GFN1-xTB (tight binding) run on ordered Sn0.375Si0.625 (space group R3m), (0001) plane strained biaxially by +2.4%, remaining dimensions unchanged finished: ΔE vs. the undeformed cell = 11.90 meV atom⁻¹, mean in-plane stress (negative in compression) = 2.960 GPa
PBE+D3(BJ) run on HgClI (space group P-4m2), shear strain of +3% between the [100] and [001] directions (remark: doubtful) finished: direction-averaged hole mass mh (harmonic mean) = 0.554 m_e
PBE run on ordered Zr0.75Ti0.25O2 (space group I-42m) finished: D_calc = 5.538 g/cm3, average nearest-neighbour interatomic distance = 1.987 Å, cell parameter a = 5.060 Å, length of lattice vector c = 10.53 Å, average distance from the Ti site to its 4 nearest neighbors = 1.864 Å
GFN1-xTB (tight binding) run on Sn2Ge5C (space group P3m1) (remark: without LO-TO splitting) finished: ω_max(Γ) = 484 1/cm
r2SCAN run on GeSb2S4 (space group R-3m), -1% biaxial strain in the (0001) plane finished: calculated band gap = 0.00 eV
r2SCAN run on Ni3In2S2 (space group R-3m) finished: calculated band gap = 0.00 eV
MACE-MPA-0 (machine-learned potential) run on CdSnO2 (space group R3m) finished: volume = 16.9 Å³/atom
PBE run on TiNbRu2 (space group P4/mmm), (001)-plane biaxial strain: -1% finished: mean density of states in a window of roughly ±0.2 eV centred on EF = 0.952 states/eV per atom, mean Fermi speed = 3.327 10⁵ m/s, ΔE vs. the undeformed cell = 1.673 meV atom⁻¹, mean in-plane stress (negative in compression) = -1.655 GPa
PBEsol run on NbP (niobium phosphide) (space group P-6m2) finished: mean density of states in a window of roughly ±0.2 eV centred on EF = 0.248 states/eV per atom, mean Fermi speed = 3.235 10⁵ m/s
HSE06 run on cubic Li3Bi (space group Fm-3m) finished: calculated band gap = 0.85 eV [lab value: band gap 0.7 eV (thermal gap)]
SevenNet-l3i5 (machine-learned potential) run on In2Se (space group I4/mmm), on the lattice of Ag2Se (remark: without LO-TO splitting) finished: ω_max(Γ) = 172 1/cm
PBE run on Nb2WMoO8 (space group C2/m) finished: cell parameter a = 9.935 Å, length of lattice vector b = 5.650 Å, length of lattice vector c = 4.972 Å, D_calc = 7.064 g/cm3, average nearest-neighbour interatomic distance = 2.007 Å, conventional unit-cell parameter β = 90.34 deg
r2SCAN run on TaVO5 (space group Cmmm), at 6 GPa finished: cell parameter a = 7.242 Å, length of lattice vector b = 8.890 Å, length of lattice vector c = 7.136 Å, D_calc = 4.509 g/cm3, average nearest-neighbour interatomic distance = 1.804 Å, min. O–1NN distance = 1.745 Å
PBE run on AuCu2Bi3 (space group P-3m1), in the AuCu2Sn3 lattice finished: mean density of states in a window of roughly ±0.4 eV centred on EF = 0.400 states/eV per atom
LDA run on InB3Sb4 (space group R3m) finished: volume = 20.9 Å³/atom
PBEsol run on CrTiHfN3 (space group P3m1), (0001)-plane biaxial strain: +2% finished: calculated band gap = 0.00 eV
r2SCAN run on In5GaSb6 (space group C2/m), under 1 GPa finished: volume = 27.0 Å³/atom
MACE-MPA-0 (machine-learned potential) run on fluorite-type SiO2 (space group Fm-3m) finished: E − E(P3221) = 1150 meV atom⁻¹
SevenNet-l3i5 (machine-learned potential) run on R-manganese dioxide, (001)-plane biaxial strain: -3% finished: volume = 10.4 Å³/atom [lab value: unstrained MnO2 (Pnma): volume 9.96 Å³/atom (diffraction)]
LDA run on YAg (space group Pm-3m) (remark: without LO-TO splitting) finished: ω_max(Γ) = 128 1/cm
PBE run on TiWCo4 (space group F-43m) finished: volume = 12.1 Å³/atom
PBEsol run on ZrSi5N8 (space group R-3m) finished: Debye temperature (elastic) = 1009 K
PBE run on shandite-type Co3InSnS2, shear strain of +0.75% between the [11-20] and [0001] directions finished: ΔE vs. the undeformed cell = 0.154 meV atom⁻¹, shear stress = 0.424 GPa
HSE06@PBE run on rhombohedral lithium niobate (space group R3c), +2.4% [0001] uniaxial strain, lateral dimensions fixed finished: calculated lowest direct band-gap energy E_dir = 5.482 eV [lab value: unstrained LiNbO3 (R3c): smallest direct gap 4.3 eV (single crystal, 298 K, direct transition)]